First-principles data

crystal & space group & case & measured & theory & remark & result \\
\hline
B1 GaN & - & - & GaN (F-43m): highest zone-centre phonon = 552 cm⁻¹ & PBE+D2 & without LO-TO splitting & highest optical phonon frequency at Γ 234 cm^-1 \\
InAlO$_3$ & #12 & - & - & DFT (PBE) & doubtful: it includes the strain energy of another functional's geometry & ΔE$_f$ -2.11 eV atom⁻¹ \\
WZ AlAs & - & - & AlAs (zinc blende, F-43m): smallest direct gap = 3.03 eV (300 K) & hybrid DFT (HSE06) & - & computed min. direct gap 2.536 eV \\
MnCo & P-6m2 & +1.5% uniaxial strain along [0001] & - & DFT (r2SCAN) & - & computed bandgap energy 0.00 eV \\
MgCd3Zn4O8 & Pm & +1.5% uniaxial strain along [001] & - & DFT (PBE) & - & m$_e$* 0.11 mₑ \\
Ni$_4$Bi$_3$Sb & #187 & +3% axial strain in the [1-100] direction & - & PET-MAD-S 1.6 (machine-learned potential) & - & atomic volume 19.0 Å³/atom \\
ZrSi$_3$O$_8$ & #160 & at p = 2 GPa & - & DFT (PBE) & - & relative volume variation -1.675 % \\
MgZn$_3$O$_4$ & #215 & -1.5% axial strain in the [001] direction & Mg0.25Zn0.75O (alloy, wurtzite, P63mc): band gap = 3.8 eV (film, 300 K, optical absorption) & hybrid DFT (HSE06) & - & computed bandgap energy 2.90 eV \\